Calculated properties

[r2SCAN meta-GGA] B2 HfRu (space group No. 221) (remark: without LO-TO splitting): maximum zone-center phonon frequency (no LO-TO splitting) = 170 1/cm
[DFT (PBEsol)] rhombohedral LaBiFe₂O₆ (space group No. 155), ε_biax = -1.6% in the (0001) plane: electronic DOS in a window of about ±0.2 eV centered on the Fermi energy = 0.565 states/eV per atom, spin polarization near the Fermi level = -60.95 %, highest spin moment of any atom = 2.548 Bohr magnetons, average in-plane stress (σ_xx + σ_yy)/2 (tensile > 0) = -4.627 GPa
[PET-OMat-S (machine-learned potential)] trigonal Sn₅SiGe₆ (space group No. 156), ε_biax = +3% in the (112̄0) plane: strain energy = 14.97 meV per atom, average in-plane stress (σ_xx + σ_yy)/2 (tensile > 0) = 2.688 GPa
[PET-MAD-S 1.6 (machine-learned potential)] trigonal Ga₄TeSe₂S (space group No. 156), P3m1-ordered, unlike-pair fraction 0% (remark: doubtful: it includes the strain energy of another functional's geometry): energy measured from that of the P3m1 ordering with an unlike-pair fraction of 25% = -0.887 meV per atom
[MACE-MPA-0 (machine-learned potential)] HfSe2, sheet, +1% biaxial strain in its plane: strain energy = 1.925 meV per atom, mean normal membrane stress (tension positive) = 0.724 N/m
[GFN1-xTB (tight binding)] rhombohedral InGa₃O₆ (space group No. 146), +2.4% strain along [0001], no Poisson relaxation (remark: without LO-TO splitting): maximum zone-center phonon frequency (no LO-TO splitting) = 515 1/cm
[MACE-MPA-0 (machine-learned potential)] tetragonal TiTaMoCo₉ (space group No. 99): average volume per atom = 11.9 Å³ per atom
[DFT-LDA] cubic nickel (Ni) (space group No. 229): electronic DOS in a window of about ±0.2 eV centered on the Fermi energy = 1.678 states/eV per atom, mean Fermi speed = 2.635 10⁵ m/s, spin polarization near the Fermi level = -64.26 %, highest spin moment of any atom = 0.538 Bohr magnetons [experiment: Ni (fcc, Fm-3m): ordered moment = 0.6 μB (for Ni, 0 K, neutron diffraction)]
[DFT (PBEsol)] elpasolite Rb₂KVF₆: mass per unit volume = 3.612 g/cm^3, ⟨d_NN⟩ = 2.227 Å, unit cell dimension a = 8.835 Å, mean V-site bond distance (CN = 6) = 1.931 Å [experiment: density = 3.59 g/cm³ (elpasolite, powder), a = 8.855 Å (elpasolite, powder diffraction)]
[DFT (PBE)] hexagonal BaSrHf₂S₆ (space group No. 187): average volume per atom = 25.1 Å³ per atom
[DFT (PBEsol)] orthorhombic LiGaSiO₄ (space group No. 24), at 3 GPa: calculated E_gap = 3.96 eV
[DFT (PBE)] alpha-NbPd₃, ε_biax = -1.6% in the (100) plane: average volume per atom = 15.4 Å³ per atom [experiment: unstrained NbPd3 (I4/mmm): volume = 14.90 Å³/atom (diffraction)]
[DFT (PBE)] tetragonal TaW₆ (space group No. 139), ε_biax = +0.75% in the (001) plane: unit cell dimension a = 3.222 Å, cell parameter along the c axis = 22.33 Å, mass per unit volume = 18.39 g/cm^3, ⟨d_NN⟩ = 2.767 Å, shortest W nearest-neighbour distance = 2.758 Å, largest W–ligand distance in the first coordination shell = 2.811 Å
[SevenNet-0 (machine-learned potential)] tetragonal FeNi₆Al (space group No. 123): softest optical mode frequency at q = 0 (negative if unstable) = 116.4 1/cm
[DFT (PBEsol)] rhombohedral RuNiSi₄ (space group No. 166), at 2.5 GPa: unit cell dimension a = 3.840 Å, cell parameter along the c axis = 19.31 Å, mass per unit volume = 5.496 g/cm^3, ⟨d_NN⟩ = 2.339 Å, shortest Si nearest-neighbour distance = 2.312 Å, largest Si–ligand distance in the first coordination shell = 2.864 Å
[GFN1-xTB (tight binding)] B3 beryllium selenide, +2% strain along [110], no Poisson relaxation: strain energy = 3.943 meV per atom, applied uniaxial stress (σ > 0 for tension) = 3.627 GPa
[MACE-MPA-0+D3(BJ) (machine-learned potential)] gray selenium (Se), under uniaxial strain of -1% in the [0001] direction (remark: doubtful: it relaxed to a cell whose proportions differ from the given one's by over 8%): average volume per atom = 28.7 Å³ per atom [experiment: unstrained Se (P3221): volume = 27.10 Å³/atom (diffraction)]
[PBE0@PBE] Pb2ZrSnO6 (space group P4/mmm): calculated smallest direct gap = 4.215 eV
[PET-MAD-S 1.6 (machine-learned potential)] Cs2MgH2F2 (space group I4/mmm), -3% uniaxial strain along [001]: average volume per atom = 18.4 Å³ per atom
[DFT-LDA] tetragonal In₂Co₃Ni₃C₂ (space group No. 115) (remark: doubtful: it includes the strain energy of another functional's geometry): ΔE_f = -0.05 eV atom⁻¹
[MS2] trigonal WTiAl₁₀ (space group No. 149), under uniaxial strain of -3% in the [0001] direction (remark: doubtful): electronic DOS in a window of about ±0.4 eV centered on the Fermi energy = 0.445 states/eV per atom
[DFT-LDA] hexagonal Y₂CrMnO₆ (space group No. 187): total magnetic moment per atom = 0.70 Bohr magnetons per atom
[DFT (PBEsol)] Li8GeO6 (space group R-3): average volume per atom = 8.0 Å³ per atom [experiment: Li8GeO6 (P63cm): volume = 9.37 Å³/atom (diffraction)]
[DFT (PBE)] trirutile-type magnesium tantalate: ΔE_f = -2.89 eV atom⁻¹